First-principles data

According to r2SCAN+D3(BJ), a nanosheet of LuOBr has an E_f of -3.3 eV/atom. At the r2SCAN level, BaPtSnGe2 in I4mm shows a DOS near EF (about ±0.4 eV) of 0.353 states/eV per atom. At the HSE06 level, TaTi in P-3m1 (2 + 2 superlattice) shows a calculated E_gap of 0.0 eV. According to r2SCAN+SOC, Hf2Ru2SiGe in P-6m2 (2 + 2 superlattice) has a volume per atom of 16 Å³ per atom. According to r2SCAN+rVV10, a nanosheet of ZnSnO3 (two layers, parallel, O over O) (remark: doubtful) has a work function of 5.5 eV. At the r2SCAN level, MnCoGe in Pnma shows an E_f of -0.3 eV/atom. According to MS-PBEl, La2Ir3NiP4 in P-4m2 has a calculated E_gap of 0.0 eV. Experimentally, Mo3Si (Pm-3n) has a volume of 14.61 Å³/atom (diffraction). At the mBEEF level, A15 Mo3Si shows a volume per atom of 14 Å³ per atom. At the PET-OMat-S (machine-learned potential) level, TaWRu4In2 in R-3m (1 + 1 superlattice) shows a bulk modulus B of 221 GPa. According to r2SCAN+D3(BJ), AgCu3Au3In in P-6m2 (1 + 1 superlattice) has a calculated E_gap of 0.0 eV. According to v2-sregTM, B19 TiAu martensite has a calculated E_gap of 0.0 eV. According to PBEsol+D3(BJ), Zn2SeS in P3m1 (2 + 2 superlattice) has a calculated E_gap of 1.3 eV. At the SevenNet-0 (machine-learned potential) level, Pd5Ru in Cmmm shows an E_f of 0.1 eV/atom. At the MACE-MPA-0 (machine-learned potential) level, Sc2AlGaN4 in Pm (1 + 1 superlattice) shows a Debye temperature ΘD from the average sound velocity of 501.0 K. According to r2SCAN+rVV10, Sn4SSe3 in Pm has a volume per atom of 27 Å³ per atom. At the PBEsol level, ZrSnS4 in I-4 shows a direction-averaged optical dielectric constant of 6.125 and a long-wavelength refractive index n∞ averaged over polarisation directions of 2.475. According to PET-OMat-S (machine-learned potential), Ta4ReWMnCr in Pmm2 (1 + 1 superlattice) has an E_f of -0.2 eV/atom. At the WC level, MgYCuAs2 in P3m1 (remark: doubtful: it includes the strain energy of another functional's geometry) shows an E_f of -0.8 eV/atom. At the HSE03+SOC level, Zr2NbVC2N2 in Pmm2 (1 + 1 superlattice) shows a calculated E_gap of 0.0 eV. According to HSE06, MnRuAs4 in P2/m has a DOS near EF (about ±0.4 eV) of 0.201 states/eV per atom, a spin polarisation near the Fermi level of -35.32 % and a largest single-site spin moment (m_max) of 3.177 μB. According to BEEF-vdW, Ca2Co3Pb in R-3m has a DOS near EF (about ±0.4 eV) of 1.051 states/eV per atom, a spin polarisation near the Fermi level of -54.15 % and a largest single-site spin moment (m_max) of 1.335 μB. At the rSCAN level, MgHgCd2Se4 in P222_1 (2 + 2 superlattice) shows a CBM effective mass of 0.10 m_e. According to HSE06, LaNiSnN in P4/nmm has a volume per atom of 18 Å³ per atom. At the r2SCAN+D3(BJ)-ATM level, RbHTe in P2_1/m shows a direction-averaged optical dielectric constant of 3.241 and a long-wavelength refractive index n∞ averaged over polarisation directions of 1.800. At the PET-MAD-S 1.6 (machine-learned potential) level, MoWPt4 in Pmmn (2 + 2 superlattice) shows a bulk modulus B of 257 GPa. Measurements on InAs (F-43m) find a Poisson's ratio of 0.3, a Knoop hardness of 3.8 GPa, a longitudinal speed of sound of 4.2 km/s and a transverse speed of sound of 2.35 km/s. Measurements on InAs (sphalerite, F-43m) find a Debye temperature of 249 K. According to LDA, wurtzite InAs in P63mc has a c44 of 22.67 GPa, a Poisson's ratio (Voigt–Reuss–Hill average) of 0.303, an empirically estimated Vickers hardness of 4.168 GPa, a polycrystalline P-wave velocity of 4.108 km/s, a polycrystalline transverse sound velocity of 2.184 km/s and a Debye temperature ΘD from the average sound velocity of 241.5 K. At the r2SCAN level, NbNi2 in Fd-3m shows a DOS near EF (about ±0.4 eV) of 1.389 states/eV per atom. At the r2SCAN level, CoRhIn4 in Pmmm (1 + 1 superlattice) shows an E_f of -0.2 eV/atom. At the SevenNet-l3i5 (machine-learned potential) level, MoWRhCo in Pmmm (1 + 1 superlattice) shows a volume per atom of 14 Å³ per atom. At the r2SCAN level, Ca4CdPb2 in R-3m shows a density ρ of 5.060 g/cm^3, an average nearest-neighbor distance of 3.294 angstrom, a unit cell dimension a of 5.426 angstrom, a lattice parameter c of 26.53 angstrom and a mean interatomic distance between lead and its 8 nearest neighbouring atoms of 3.321 angstrom. According to PET-MAD-S 1.6 (machine-learned potential), MgHfZrPd in P4mm has an isotropic shear modulus μ (Hill approximation) of 41.01 GPa, a Young's modulus E in the Hill approximation of 105.4 GPa, a c11 of 135.6 GPa, a c12 of 49.19 GPa, a c13 of 68.15 GPa and a c33 of 95.40 GPa. According to AM05, CoFe3PdNi in Pm has a DOS near EF (about ±0.4 eV) of 0.951 states/eV per atom, a spin polarisation near the Fermi level of -42.98 % and a largest single-site spin moment (m_max) of 2.677 μB.